DFT results

PBEsol gives Cr8Ta3Hf (space group P-4m2) a bulk modulus B of 247 GPa.
r2SCAN+D3(BJ)-ATM+SOC predicts that Bi2Sc6SbS3 (space group C2/m) (ε_[010] = +0.8%, uniaxial) has an atomic volume of 21.4 Å3/atom.
r2SCAN+D3(BJ) gives CaAl2S4 (space group R-3m) (+3% shear strain between [1-100] and [0001]) an E_strained − E_unstrained of 0.950 meV per atom and a shear stress σs of 0.473 GPa.
MACE-MPA-0 (machine-learned potential) predicts that CaGa2TiO6 (space group R3) has a formation energy per atom of -2.55 eV atom⁻¹.
TPSS gives SnV (space group P6/mmm) an atomic volume of 19.6 Å3/atom.
AM05 predicts that K2PtS2 (space group Cmc21) (at 4 GPa) has an atomic volume of 22.6 Å3/atom. In experiments on K2PtS2 (Immm) at ambient pressure, the volume is 23.82 Å³/atom (diffraction).
PET-OMat-S (machine-learned potential) predicts that ZnKNaS2 (space group P3m1) has a formation energy per atom of -0.66 eV atom⁻¹.
optPBE-vdW predicts that MoSnTe4 (space group Cm) has a density of states within about 0.2 eV of the Fermi energy of 0.622 states/eV per atom.
HSE06 gives Rh3Cu (space group I4/mmm) a Debye characteristic temperature from elastic data of 443.7 K.
PBEsol predicts that Ta2Zr2C3Si (space group Imm2) has a Debye characteristic temperature from elastic data of 532.5 K.
HSE06 predicts that GaIn3ScN5 (space group R3m) has a formation energy per atom of -0.36 eV atom⁻¹.
HISS predicts that HgCd2MgTe4 (space group P-42m) (pressurized to 3 GPa) (remark: without LO-TO splitting) has a top zone-centre optical mode of 278 cm-1.
SG4 predicts that Sn6STe5 (space group P-3m1) (pressurized to 2 GPa) has an atomic volume of 28.2 Å3/atom.
PBEsol gives Mg2Si (space group Fm-3m) (ε_[001] = +1.2%, uniaxial) (remark: without LO-TO splitting) a top zone-centre optical mode of 278 cm-1. In the lab, unstrained Mg2Si (Fm-3m) shows a highest zone-centre phonon of 266.9 cm⁻¹ (300 K, infrared-active TO mode).
LAK gives HfRuN (space group P4/nmm) a density of states within about 0.2 eV of the Fermi energy of 0.533 states/eV per atom.
rVV10 gives TiF (space group R-3m) ((0001) plane strained biaxially by +2%, remaining dimensions unchanged) (remark: without LO-TO splitting) a top zone-centre optical mode of 493 cm-1.